Simulation summary

GFN1-xTB (tight binding) gives rocksalt PbTe (uniaxial [001] strain of +2%) a volume per atom of 30.8 A^3/atom. Experiment gives unstrained PbTe (Fm-3m) a volume of 33.73 Å³/atom (diffraction).
DFT-PBE predicts that Nb4P2O (space group P-6m2) has a volume per atom of 16.0 A^3/atom.